Calculated properties

Task: estimate the PBEsol result for the (11-20) surface of Mn2IrCoGe2 (space group P-6m2) (8.3 Å film).
Answer: mean distance to the nearest neighbour 2.432 Å, distance between the film's outermost nuclei 6.727 Å and shortest distance between two atoms 2.328 Å

Task: estimate the LDA result for GaAlAsBi (space group No. 160) (remark: doubtful: it includes the strain energy of another functional's geometry).
Answer: formation energy -0.06 eV/atom

Task: estimate the PBEsol result for Ti3InN4 (space group Pm-3m).
Answer: density of states within about 0.4 eV of the Fermi level 0.457 states/eV per atom

Task: estimate the PBEsol result for arsenic at the germanium position in Y4Ge3 (space group No. 220) (8.33% As doping).
Answer: density of states within about 0.4 eV of the Fermi level 0.527 states/eV per atom

Task: estimate the PBE+D3(BJ) result for a 2D sheet of ordered W0.5Mo0.5S0.5Se1.5 (space group No. 31) (N = 4 layers).
Answer: hole mass (harmonic mean over directions) 1.037 m_e

When Si0.5Ge0.5 (alloy, amorphous) is measured, the optical gap is 1.43 eV (film, hydrogenated a-Si,Ge:H, about 50 at.% Ge, magnetron sputtered, Tauc plot).
Task: estimate the HSE06 result for a (010) slab of ordered Si0.5Ge0.5 (space group No. 44) (H-capped slab of thickness 19.4 Å).
Answer: calculated band gap 0.98 eV

When InSe (layered, R3m) is measured, the electron affinity is 4.45 eV (few layers).
Task: estimate the PBE+D3(BJ) result for a sheet of monoclinic InSe (space group C2/m) (4 layers).
Answer: electron affinity 4.15 eV

Q: What does PET-OMAD-S (machine-learned potential) give for SnGe2CSi8 (space group C2)?
A: The bulk modulus is 90 GPa.

Q: What does WC give for a 2D sheet of Sc2SeTe2?
A: The ionization potential is 5.32 eV.

Task: estimate the HSE06 result for a 2D sheet of Sn2HfSTe3Se2 (remark: doubtful: this k-mesh is coarse for a metal).
Answer: work function 4.91 eV

Task: estimate the PBE result for Al substituting for Ge in BaGeF6 (space group R-3m) (under +1.6% of biaxial strain in the (0001) plane, 1 in 4).
Answer: lattice constant a 7.617 Å, lattice constant c 7.165 Å, mean distance from the doped site to its 6 nearest neighbours 1.833 Å and change in volume per atom 0.015 %

Q: What does PBEsol give for a neutral arsenic vacancy (site 2 of 3) in Mg3As2 (space group No. 137) (40-atom simulation cell)?
A: The mean outward shift of the defect site's first shell of neighbours is -0.105 Å and the largest shift of a host atom is 0.370 Å.

In experiments on GeS (orthorhombic (GeS-type, Pnma)), the ionisation energy is 5.7 eV (photoemission).
Task: estimate the LDA result for a 2D sheet of alpha-GeS (thickness 1 layer).
Answer: ionization potential 5.23 eV

Q: What does PBE give for YSc2InN4 (space group R-3m)?
A: The calculated widest gap near the Fermi level is 0.744 eV and the calculated gap between filled and empty levels is 0.744 eV.

Task: estimate the PBE result for a (110) slab of CoBe (space group No. 221) (slab thickness = 7.3 Å).
Answer: density of states within about 0.2 eV of the Fermi level 1.037 states/eV per atom, spin polarisation near the Fermi level -57.67 % and largest spin moment on one atom 1.038 μB

Task: estimate the LDA result for a (100) slab of ZnHgCdTe3 (space group No. 44) (slab thickness = 9.0 Å).
Answer: electron affinity 4.09 eV

Task: estimate the SevenNet-0+D3(BJ) (machine-learned potential) result for bismuth at the tin position (site 2 of 2) in Sn2TiS3Se3 (space group No. 156) (1 out of 8).
Answer: substitution energy 0.99 eV

Task: estimate the PBE+D3(BJ) result for a 2D sheet of 3R-MoSSe (space group No. 160) (N = 2 layers) (remark: doubtful).
Answer: ionization potential 4.45 eV

Q: What does r2SCAN give for N substituting for O (6-fold site) in La2CuO4 (space group Cmce) (6.25% N)?
A: The density of states within about 0.4 eV of the Fermi level is 0.166 states/eV per atom.

Q: What does PBEsol give for a neutral silicon vacancy (site 6 of 8) in ordered Hf0.375Zr0.125Ti0.5Si (space group No. 6) (32-atom simulation cell)?
A: The mean outward shift of the defect site's first shell of neighbours is -0.036 Å and the largest shift of a host atom is 0.086 Å.

Q: What does PBEsol give for a (111) slab of Al3Co (space group No. 221) (slab thickness = 10.9 Å)?
A: The surface energy is 0.98 J/m2.

Q: What does PET-MAD-S 1.6+D3(BJ) (machine-learned potential) give for InGaN2 (space group Cm)?
A: The volume is 13.3 Å³/atom.

Task: estimate the LDA result for ordered LiTa0.5Nb0.5N2 (space group No. 12).
Answer: formation energy -1.31 eV/atom

Task: estimate the PBEsol+D3 result for the (010) surface of RbAuBr3 (space group C2/m) (14.9 Å film).
Answer: ionization potential 6.20 eV